Q: What does DFT (PBEsol) give for cubic lanthanum dihydride (biaxially strained by +2% in the (001) plane)?
A: The intrinsic resistivity at 300 K is 16.9 μΩ-cm.
When unstrained LaH2 (Fm-3m) is measured, the resistivity is 30 μΩ cm (295 K).